Simulation summary

Calculations on As_N in wurtzite AlN with hybrid DFT (HSE06) yield a transition level ε(+3/+2) measured from the VBM of 0.47 eV, a transition level ε(+3/+2) measured down from the CBM of 5.13 eV, a transition level ε(+2/+1) measured from the VBM of 0.55 eV, a transition level ε(+2/+1) measured down from the CBM of 5.05 eV, a transition level ε(+1/0) measured from the VBM of 1.26 eV and a transition level ε(+1/0) measured down from the CBM of 4.34 eV.
With r²SCAN+rVV10, we obtain for Pt2SnS6 [C2/m] an E_vac − E_CBM (monolayer) of 4.73 eV, an overall nucleus-to-nucleus thickness of the 2D sheet of 2.82 angstrom, a basal spacing of the crystal of 5.61 angstrom and a shortest interlayer contact of 3.57 angstrom.
With r²SCAN+rVV10 with HSE06 band edges, we obtain for V_K in KF·2H₂O [Pmc2₁] (growth conditions giving the lowest defect formation energy) (remark: further charges may be stable) a formation energy at the VBM for charge state 0 of 2.05 eV and a formation energy at the VBM for charge state -1 of 4.93 eV.
With DFT (r2SCAN), we obtain for the CaZn₂P₂ (101̄1) surface [P3̄m1] (Zn-terminated, with P beneath, from the bulk band edges) an E_vac − E_VBM of 3.9 eV. In experiments on CaZn2P2 (P-3m1), the ionisation energy is 5 eV (powder, photoelectron yield spectroscopy).
With hybrid DFT (HSE06), we obtain for a Cl_O-Ga_Al pair in corundum (Al₂O₃) (remark: the host may rearrange around Cl_O(-1); some electrons of Ga_Al(-2) may be the host's own) a pair binding energy (n-type limit, EF = Ec, positive = bound) of 1.28 eV.
With r²SCAN with HSE06 band edges, we obtain for Cl_O in Mg₆ZrO₈ [Fm3̄m] (site 24e, (x, y, z) = (0.24, 0, 0), μ limit with the lowest defect E_form) (remark: further charges may be stable; The perfect crystal gains by a distortion that a defect or a carrier set off in another calculation, so it is probably unstable at 0 K, and these numbers are for the undistorted form) a formation energy at the VBM for charge state +1 of -2.83 eV and a formation energy at the VBM for charge state 0 of 1.71 eV.
With r²SCAN+rVV10 with HSE06 band edges, we obtain for Sb_Se in Mg₂P₂Se₆ [R3̄] (growth conditions giving the lowest defect formation energy) a ΔHf (EF = E_VBM + Eg/2) of 1.99 eV.
Calculations on Li_Mg in chalcopyrite MgSiAs₂ (growth conditions giving the lowest defect formation energy) with r²SCAN with HSE06 band edges yield a ΔHf (EF = E_VBM + Eg/2) of 0.34 eV.